First-principles data

* TmS in Fm-3m, cubic: PBE bulk modulus 104 GPa
* LiH4BO4 in P2, monoclinic: r2SCAN+rVV10 barrier to sliding 20.10 meV/Å², barrier to sliding, at the harder gap if there are two 20.10 meV/Å²
* Ca6Sb3As in R-3c: r2SCAN+rVV10 net magnetic moment 0.00 μB per atom
* MoSiO5 in P4/n: HSE06 theoretical band gap 3.74 eV
* Ni3K2S2 in R-3m, rhombohedral: r2SCAN largest atomic moment 0.66 μB, magnetisation 0.00 T, size of the spin polarisation at Fermi level 0.0 %, lead of parallel spins over the best other order -10 meV per magnetic atom
* Lu2Mn3Se6 in C222: r2SCAN+rVV10 density 6.03 g/cm³, energy above competing phases 109 meV/atom, cohesive energy 4.60 eV/atom
* RuNaO3 in R-3, rhombohedral: r2SCAN formation energy -1.41 eV per atom
* VBaO3 in Pm-3m, cubic: PBE shear modulus 106.8 GPa, Young's modulus 265 GPa
* quadruple perovskite V4Cu3CaO12: r2SCAN formation energy -2.20 eV per atom
* Sr2SiO4 in Pnma, orthorhombic: r2SCAN formation energy -3.24 eV per atom [expt.: formation enthalpy -2270.5 kJ/mol (298 K)]
* BiCuCa in P63mc, hexagonal: r2SCAN+rVV10 density 7.21 g/cm³, energy above competing phases 52 meV/atom, cohesive energy 3.54 eV/atom, states at Fermi level 0.02 per eV per atom
* Cu2PtPd in Fm-3m, cubic: r2SCAN centre of the filled Cu d states -2.11 eV
* U3As2N2 in R-3m: r2SCAN (remark: the crystal is unstable) energy given off in reacting with ice 2.06 eV per molecule
* Ni4DyB4 in P42/n, tetragonal: PBE bulk modulus 192 GPa
* TaO2Cl2 in Cccm, orthorhombic: HSE06 theoretical band gap 2.26 eV
* Tl4RbF5 in I-4, tetragonal: PBE0 theoretical least direct gap 4.93 eV, density 7.15 g/cm³
* Li2B2O3F2 in P321: rev-vdW-DF2 volume 11.1 Å³ per atom
* ZnSeO3 in Pnma: r2SCAN volume 11.5 Å³ per atom [expt.: ZnSeO3 (Pbca): volume 13.40 Å³/atom (diffraction)]
* SnPdF8 in Imm2, orthorhombic: HSE06 net magnetic moment 0.00 μB per atom
* BiCa2TlO6 in P21/c, monoclinic: r2SCAN volume 13.8 Å³ per atom
* Ir2Na2Cs4O9 in Fmmm, orthorhombic: r2SCAN density 5.36 g/cm³, cohesive energy 3.84 eV/atom, states at Fermi level 0.57 per eV per atom
* SnPtBr6 in R-3, rhombohedral: HSE06 theoretical least direct gap 1.83 eV
* Sn3PbO8 in Pmmm, orthorhombic: r2SCAN+rVV10 formation energy -1.70 eV per atom
* NaMg2InS4 in I-42m: r2SCAN density 2.66 g/cm³, energy above competing phases 52 meV/atom, cohesive energy 3.68 eV/atom